La2Te4O11 (C2/c): theory against experiment

### Volume
| source | value | notes |
|---|---|---|
| DFT-r2SCAN | 16.06 Å³/atom | calculated |
| measured | 15.78 Å³/atom | diffraction |

### Formation energy
| source | value | notes |
|---|---|---|
| DFT-r2SCAN | -1.98 eV/atom | calculated |
| measured | -3116.5 kJ/mol, or -1.9 eV/atom | formation enthalpy, 298.15 K, solution calorimetry |